Crystal  Space group  System  observed  Functional  Remark  Result
VS2  -  sheet  -  HSE06  -  maximum site-projected spin moment 1.241 Bohr magnetons
BaFeInF7  #15  -  -  r2SCAN  -  maximum site-projected spin moment 3.690 Bohr magnetons
FeHg3OF6  P63mc  -  -  PBE+U  -  maximum site-projected spin moment 4.300 Bohr magnetons
Ti2CrCo3  P63/mmc  -  -  PBE  -  maximum site-projected spin moment 0.000 Bohr magnetons
La2NiO4  Fmmm  -  La2NiO4 (P42/ncm): ordered moment = 1.7 μB (for Ni, roughly)  vdW-DF-cx  -  maximum site-projected spin moment 1.150 Bohr magnetons
ilmenite-type MnGeO3  #148  +2% strain along the [0001] axis, no transverse cell relaxation  unstrained MnGeO3 (R-3): ordered moment = 4.6 μB (for Mn, 4.2 K, time-of-flight neutron powder diffraction)  PBE  -  maximum site-projected spin moment 4.769 Bohr magnetons
MnTe  #194  -  ordered moment = 4.62 μB (for Mn, at 2 K, by neutron diffraction, on a single crystal)  r2SCAN  doubtful: the result may owe much to the strain of another method's geometry  maximum site-projected spin moment 4.107 Bohr magnetons
NaMn3O2F6  P21/c  -  -  r2SCAN  -  maximum site-projected spin moment 3.940 Bohr magnetons
FePS3  -  sheet  -  PBE+U  -  maximum site-projected spin moment 3.519 Bohr magnetons
Ag2FeF4  #91  -  -  PBE+U  -  maximum site-projected spin moment 3.780 Bohr magnetons
VSnSe4  -  sheet, -2% uniaxial strain along a shortest lattice vector  -  LDA  doubtful  maximum site-projected spin moment 0.000 Bohr magnetons
Co2ZrTiO6  #146  -  -  PBE  -  maximum site-projected spin moment 2.582 Bohr magnetons
Li3AuCr2O6  #12  -  -  PBE+U  -  maximum site-projected spin moment 2.960 Bohr magnetons
1T-VCl2  -  -  -  PBEsol  not the ground state  maximum site-projected spin moment 2.611 Bohr magnetons
Zr2Co3Ga  #194  -  -  PBE  -  maximum site-projected spin moment 0.000 Bohr magnetons
Rb3PtMnO4  #63  -  -  PBE+U  -  maximum site-projected spin moment 3.780 Bohr magnetons
Li4Co3Si  #155  -  -  PBE  -  maximum site-projected spin moment 1.180 Bohr magnetons
CrFeBr6  -  sheet, in-plane strain: +1.6%, biaxial  -  PBE  not the ground state  maximum site-projected spin moment 3.804 Bohr magnetons; strain energy Es 2.587 meV/atom; mean in-plane 2D stress (positive = tensile) 0.541 N/m
V9GaGe2  #47  -  -  PBE  -  maximum site-projected spin moment 0.200 Bohr magnetons
MgNiMn3O8  #166  -  -  PBE+U  -  maximum site-projected spin moment 3.200 Bohr magnetons
Ni2H  #166  ferromagnetic (0001) sheets with alternating magnetization  -  PBE  -  maximum site-projected spin moment 0.000 Bohr magnetons; E − E(FM start) 2.77 meV per Ni atom
KMnO2  I-42d  -  -  PBE  -  maximum site-projected spin moment 3.092 Bohr magnetons
Eu7Tl3C2  Cmmm  -  -  PBE+U  -  maximum site-projected spin moment 6.770 Bohr magnetons
NiCl2  -  sheet, in-plane strain: +1.2%, biaxial  -  HSE06  -  maximum site-projected spin moment 1.593 Bohr magnetons
SrFe2F7  #5  -  -  PBE+U  -  maximum site-projected spin moment 4.410 Bohr magnetons
KVTeO4  P63  -  -  PBE+U  -  maximum site-projected spin moment 1.850 Bohr magnetons
BaFe2P2O8  #2  +1.6% [010] uniaxial strain  unstrained BaFe2P2O8 (R-3): ordered moment = 5 μB (for Fe, powder neutron diffraction)  LDA+U  -  maximum site-projected spin moment 3.631 Bohr magnetons
HfMoN2F2  #115  keeping the HfZrN2F2 lattice  -  revPBE  -  maximum site-projected spin moment 1.786 Bohr magnetons
Li2MnFeO4  #3  (001) in-plane biaxial strain of -0.5%  -  PBEsol  -  maximum site-projected spin moment 3.694 Bohr magnetons
perovskite CaMnO3  #62  ferromagnetically ordered  CaMnO3 (perovskite, Pnma): ordered moment = 2.7 μB (for Mn, 97% of Mn as Mn4+)  r2SCAN  -  maximum site-projected spin moment 2.784 Bohr magnetons
Sr2TiMnO6  P4/mmm  -  -  HSE06  not the ground state  maximum site-projected spin moment 2.790 Bohr magnetons
KFeTe2  C2/c  +3% biaxial strain in the (010) plane  -  PBEsol  -  maximum site-projected spin moment 2.919 Bohr magnetons